Within r2SCAN+rVV10, TaNbTe2I2 (Cm) is found to have a mean atomic volume of 29.0 Å^3/atom.
cubic GdLiRb₂Cl₆ (No. 225) was studied in r2SCAN+rVV10, where its mean atomic volume equals 27.4 Å^3/atom.
Within DFT (r2SCAN), tetragonal NiLaN (No. 131) is found to have a mean atomic volume of 16.4 Å^3/atom.
Within r2SCAN+rVV10, AcH3 (P63/m) is found to have a mean atomic volume of 17.8 Å^3/atom.
hexagonal HfKS₂ (No. 194) was studied in DFT (PBE), where its mean atomic volume equals 22.1 Å^3/atom.
Within DFT (r2SCAN), tetragonal Fe₃Sc₂Si₅ (No. 128) is found to have a mean atomic volume of 13.3 Å^3/atom.
rhombohedral BaLiCl₃ (No. 167) was studied in DFT (r2SCAN), where its mean atomic volume equals 23.8 Å^3/atom.
trigonal In₃I₂Br (No. 164) was studied in r2SCAN+rVV10, where its mean atomic volume equals 38.7 Å^3/atom.
monoclinic TaLaBa₂O₆ (No. 12) was studied in DFT (r2SCAN), where its mean atomic volume equals 16.2 Å^3/atom.
Within DFT (r2SCAN), orthorhombic AlKF₄ (No. 38) is found to have a mean atomic volume of 13.8 Å^3/atom. Experiment gives AlKF4 (P4/mbm) a volume of 13.04 Å³/atom (diffraction).
Within r2SCAN+D4, LiGaCl4 (P21/c) is found to have a mean atomic volume of 23.8 Å^3/atom.
chalcopyrite CdGeAs₂ (No. 122) was studied in r2SCAN+rVV10, where its mean atomic volume equals 24.9 Å^3/atom.
Within DFT (r2SCAN), cubic ThSm (No. 227) is found to have a mean atomic volume of 32.6 Å^3/atom.
Ba2HfTiO6 (Fm-3m) was studied in DFT (PBEsol), where its mean atomic volume equals 13.4 Å^3/atom.
Within r2SCAN+rVV10, Zn2(NH2)F3 (Pnma) is found to have a mean atomic volume of 11.4 Å^3/atom.
orthorhombic InRbSiS₄ (No. 23) was studied in r2SCAN+rVV10, where its mean atomic volume equals 28.2 Å^3/atom.
Within hybrid DFT (HSE06), monoclinic SnTiZr₂O₈ (No. 3) is found to have a mean atomic volume of 11.7 Å^3/atom.
hexagonal TaCaP₂ (No. 194) was studied in DFT (PBE), where its mean atomic volume equals 19.3 Å^3/atom.
Within DFT (r2SCAN), orthorhombic ZnBeC₂N₄ (No. 21) is found to have a mean atomic volume of 11.1 Å^3/atom.
Within r2SCAN+rVV10, hexagonal MoPo₂Se₂ (No. 187) is found to have a mean atomic volume of 26.8 Å^3/atom.
orthorhombic PdLi₂Se₂ (No. 71) was studied in DFT (PBE), where its mean atomic volume equals 21.6 Å^3/atom.
hexagonal SrRa₂Br₆ (No. 174) was studied in r2SCAN+rVV10, where its mean atomic volume equals 34.0 Å^3/atom.
Within r2SCAN+rVV10, ThSi2-type BaGe₂ (No. 141) is found to have a mean atomic volume of 27.7 Å^3/atom. As measured, it has a volume of 27.93 Å³/atom (diffraction).
Ag4VO4 (I-4) was studied in r2SCAN+rVV10, where its mean atomic volume equals 14.5 Å^3/atom.